DFT results

ilmenite-type ZnSnO3 (space group R-3) by r2SCAN0 -> calculated minimum vertical band gap 4.610 eV; vs experimental value: band gap 3.7 eV (powder, optical absorption)
Mg2AlSbN4 (space group Pmn21), -0.75% uniaxial strain along [001] by OFR2 -> calculated minimum vertical band gap 1.859 eV
fergusonite LuNbO₄ (space group C2/c, No. 15), +3% biaxial strain in the (001) plane by PBEsol -> calculated minimum vertical band gap 3.815 eV
Bi₄Lu₂O₉ (space group C2, No. 5), on the lattice of La2Bi4O9 by HSE06 -> calculated minimum vertical band gap 2.646 eV